When triclinic Ti₂ON₂ in P1 is calculated with r2SCAN+rVV10, the shear elastic modulus is 116 GPa and the Young's modulus (Y) is 299 GPa. When tetragonal MgCdSe₂ (magnesium cadmium selenide) in P4̄m2 is calculated with a calculation of effective masses (r2SCAN on HSE06's structure, without spin-orbit coupling), the electron DOS mass is 0.17 m_0, the hole density-of-states effective mass is 2.10 m_0, the direction-averaged hole mass is 1.02 m_0, the minimum energy separation to the next conduction band for states near the CBM is 1.68 eV, the electron effective mass in the lightest direction is 0.17 m_0 and the largest principal value of the conduction-band effective mass tensor is 0.19 m_0. We ran r2SCAN+rVV10 on tetragonal LiBeP (lithium beryllium phosphide) in P4/nmm and found that its volume per atom is 13.0 A^3/atom. When it is measured, the volume is 13.15 Å³/atom (diffraction). We ran r2SCAN+U on corundum-type In2O3 in R-3c and found that its shear elastic modulus is 68 GPa and its Young's modulus (Y) is 182 GPa. In the lab, In2O3 (phase not stated) shows a Young's modulus of 160.03 GPa (film, 298 K, crystallised by plasma bombardment at -800 V bias, on glass, 30 nm indentation depth, nanoindentation).